Computed values

Task: estimate the HSE result for ordered Mg0.6Hg0.4Te [R3m] (at 2 GPa).
Answer: volume per atom 33 Å³/atom

Task: estimate the r²SCAN result for BaO3P [R3m].
Answer: volume per atom 25 Å³/atom

Task: estimate the LDA result for As3SSc4 [Cmmm] (-1% (001) biaxial strain).
Answer: volume per atom 18 Å³/atom

Task: estimate the MS-PBEl result for YScIn2N4 [P4/mmm] (+2.4% biaxial strain in the (001) plane).
Answer: volume per atom 14 Å³/atom

Q: What does GGA-PBEsol give for NiAs-type BaO [P63/mmc]?
A: The volume per atom is 20 Å³/atom.

Q: What does PET-OMat-S (machine-learned potential) give for CCuNSe [P63mc]?
A: The volume per atom is 20 Å³/atom.

Task: estimate the HSE result for CrGe2 [P6222].
Answer: volume per atom 13 Å³/atom

Task: estimate the HSE result for Ca3Cu2FeO6 [C2/m].
Answer: volume per atom 12 Å³/atom

Q: What does HSE give for CsHSe [P-1]?
A: The volume per atom is 35 Å³/atom.

Q: What does WC give for AgInTe2 [I-42d]?
A: The volume per atom is 34 Å³/atom.
In experiments on it, the volume is 33.02 Å³/atom (diffraction).

Task: estimate the BEEF-vdW result for ordered Hf0.5Ti0.5Ge [R-3m].
Answer: volume per atom 19 Å³/atom

Task: estimate the LDA result for InS [R-3m] (-1% (0001) biaxial strain).
Answer: volume per atom 25 Å³/atom
In experiments on unstrained InS (Pnnm), the volume is 23.29 Å³/atom (diffraction).